Crystal; Space group; Functional; Volume [Å³ per atom]; measured
AsF3; R3m; r2SCAN+rVV10; 16.0; -
C3 Hf2 Mn4 Zn3; C2/c; DFT (r2SCAN); 12.5; -
Bi2 Po1 Te2; R-3m; r2SCAN+rVV10; 35.6; -
F6 Mn6 O6 Te1; R-3; DFT (r2SCAN); 11.8; -
HfMn4; I4/m; DFT (r2SCAN); 15.8; -
O1 Se1 Zn2; P21; r2SCAN+rVV10; 17.1; -
LiAlH4 (LAH); Pbcn; DFT (r2SCAN); 8.4; LiAlH4 (P21/c): volume = 11.47 Å³/atom (diffraction)
Mn1 N5 Zr3; P4/m; DFT (r2SCAN); 13.2; -